orthorhombic Ge₄SnTe₅ (space group Immm, No. 71); PBEsol; V/N: 26.8 Å3/atom
Ba7SrO8 (space group P-6m2); r2SCAN; V/N: 20.1 Å3/atom
monoclinic Na₂CaSnSTe₃ (space group Cm, No. 8); PET-OMat-S (machine-learned potential); V/N: 38.2 Å3/atom
cubic Pd₂AgZn (space group Fm3̄m, No. 225); PET-OMAD-S (machine-learned potential); V/N: 14.7 Å3/atom
orthorhombic Li₅AgCu₄ (space group Cmmm, No. 65), [100] axis strained uniaxially by -0.75%; MACE-MPA-0 (machine-learned potential); V/N: 14.2 Å3/atom
rhombohedral perovskite LaAlO₃; vdW-DF-cx; V/N: 10.9 Å3/atom; vs experimental value: volume = 11.05 Å³/atom (diffraction)
trigonal Zr₂Ru₃Sn (space group P3̄m1, No. 164); HSE06; V/N: 16.7 Å3/atom
SiC (space group C2/m), -3.6% uniaxial strain along [100]; LDA; V/N: 10.4 Å3/atom; vs experimental value: unstrained SiC (R3m): volume = 10.33 Å³/atom (diffraction)
trigonal NbPtS₃Se (space group P3m1, No. 156); HSE06+D3(BJ); V/N: 18.2 Å3/atom
tetragonal FeAuNi (space group I4mm, No. 107); r2SCAN; V/N: 13.5 Å3/atom
orthorhombic CsRb₃H₄Po₄ (space group Imm2, No. 44); GAM; V/N: 38.1 Å3/atom
monoclinic Cu₂CdSiS₂Te₂ (space group C2, No. 5), [001] axis strained uniaxially by +2%; HSE06; V/N: 23.6 Å3/atom
hexagonal KS (space group P6̄m2, No. 187); HSE06; V/N: 31.2 Å3/atom
Ba3MoO6 (space group R-3); PET-OMat-S (machine-learned potential); V/N: 19.0 Å3/atom
tetragonal Hf₈Al₃Pb (space group P422, No. 89); HSE06; V/N: 21.1 Å3/atom
monoclinic MgCdZn₃SSe₄ (space group Cm, No. 8); LDA; V/N: 23.0 Å3/atom
trigonal RuMoSi₄C₆ (space group P3m1, No. 156); HSE06; V/N: 10.9 Å3/atom
trigonal TiMo₂Si₂C₅ (space group P3m1, No. 156); r2SCAN; V/N: 11.8 Å3/atom
orthorhombic SbH (space group Ama2, No. 40); vdW-DF2 (remark: doubtful: it relaxed to a cell whose proportions differ from the given one's by over 8%); V/N: 25.1 Å3/atom
Zr3Se2S (space group R32); OFR2; V/N: 19.0 Å3/atom
LiZn2GaAl (space group F222); MACE-MPA-0 (machine-learned potential); V/N: 18.0 Å3/atom
trigonal InAlWO₆ (space group P3̄1c, No. 163), +3% isotropic strain within the (0001) plane; r²SCAN+D3(BJ)-ATM; V/N: 11.2 Å3/atom
tetragonal zircon BiVO4 (space group I41/amd), +2.25% biaxial strain in the (001) plane; vdW-DF-cx; V/N: 15.2 Å3/atom; vs experimental value: unstrained BiVO4 (I41/amd): volume = 14.63 Å³/atom (diffraction)
trigonal Cs₃Bi₂Br₉ (space group P3̄m1, No. 164), +1.5% isotropic strain within the (0001) plane; PET-OMat-S (machine-learned potential); V/N: 43.1 Å3/atom; vs experimental value: unstrained Cs3Bi2Br9 (P-3m1): volume = 38.79 Å³/atom (diffraction)